DFT results

## Ag₂CeYSe₄ in C2/m
GGA-PBEsol results
density: 6.739 g/cm3
mean nearest-neighbour distance: 2.810 Å
lattice parameter along the a axis: 12.52 Å
cell parameter along the b axis: 4.198 Å
c: 7.262 Å
conventional-cell β: 100.9 °

## Sr2HfNbO6 in P4/mmm
GGA-PBEsol results
density: 6.743 g/cm3
mean nearest-neighbour distance: 2.190 Å
lattice parameter along the a axis: 4.053 Å
c: 8.133 Å
average nearest-neighbor distance at the 4-coordinate Nb site: 2.018 Å

## FeSbAsS in P4/nmm
GGA-PBE results
density: 5.836 g/cm3
mean nearest-neighbour distance: 2.548 Å
lattice parameter along the a axis: 4.443 Å
c: 8.204 Å
average nearest-neighbor distance at the 4-coordinate Sb site: 2.686 Å

## ordered CdS₀.₅Se₀.₅ in P4/mmm
GGA-PBEsol results
density: 6.612 g/cm3
mean nearest-neighbour distance: 2.763 Å
lattice parameter along the a axis: 3.907 Å
c: 5.525 Å
average nearest-neighbor distance at the 6-coordinate Cd site: 2.763 Å

## cubic perovskite CdTiO₃
GGA-PBEsol results
density: 6.106 g/cm3
mean nearest-neighbour distance: 2.079 Å
lattice parameter along the a axis: 3.840 Å
shortest Cd–X distance (X any atom): 2.716 Å
lab value: a = 3.75 Å (diffraction); CdTiO3 (orthorhombic, Pnma): density 6.5 g/cm³ (298 K)

## ordered Hf₀.₇₅Zr₀.₂₅O₂ in P4̄3m
GGA-PBE results
density: 9.402 g/cm3
mean nearest-neighbour distance: 2.099 Å
lattice parameter along the a axis: 5.108 Å
average nearest-neighbor distance at the 4-coordinate Zr site: 2.039 Å

## Zn₂Sn₂S₃Se in Pm
GGA-PBEsol results
density: 5.355 g/cm3
mean nearest-neighbour distance: 2.523 Å
lattice parameter along the a axis: 6.961 Å
cell parameter along the b axis: 3.727 Å
c: 7.070 Å
conventional-cell β: 113.3 °

## Mo3CB2 in Amm2
r²SCAN results
density: 8.098 g/cm3
mean nearest-neighbour distance: 1.905 Å
lattice parameter along the a axis: 6.278 Å
cell parameter along the b axis: 7.628 Å
c: 5.507 Å
Mo-site bond distance averaged over the first neighbor shell: 2.311 Å